Computed values

According to TASK, YGaCO (space group P6₃mc) has a calculated band gap of 2.5 eV. At the LDA level, RuGe (space group Pm3̄m) shows a calculated band gap of 0.0 eV. When RuGe (B20 cubic, P213) is measured, the band gap is 0.15 eV (ceramic, electrical resistivity).